SevenNet-0 (machine-learned potential) run on NaCl-type InAs, under an applied pressure of 4 GPa finished: mean atomic volume = 22 Å3/atom [expt.: InAs (F-43m) at ambient pressure: volume 27.79 Å³/atom (diffraction)]
HSE06 run on Ag5In3 (C2/m) (remark: doubtful: the cells may differ in a second way, such as a distortion that only some of them made, so their differences needn't come from the stated change) finished: mean atomic volume = 20 Å3/atom
HSE06 run on AgCuAl2S4 (I-42m), ε_biax = +0.5% in the (001) plane finished: mean atomic volume = 20 Å3/atom
LDA run on GaScAl2N4 (I-4m2) finished: mean atomic volume = 9 Å3/atom